RPBE gives zircon-type holmium vanadate a cell volume per atom of 13.8 Å³ per atom. When it is measured, the volume is 12.98 Å³/atom (diffraction).
HSEsol predicts that SmBiW₂O₉ [Pnma, orthorhombic] (remark: 4f levels left out) has a calculated band gap Eg of 4.24 eV.
HSE06+D3 gives zinc-blende copper monobromide a lattice parameter a of 5.621 Å. When it is measured, a = 5.69 Å (γ, 298 K).
MS2 gives LuIr2 [Fd-3m] a lattice parameter a of 7.423 Å. Measurements on LuIr2 (Fd-3m) find a = 7.443 Å (C15).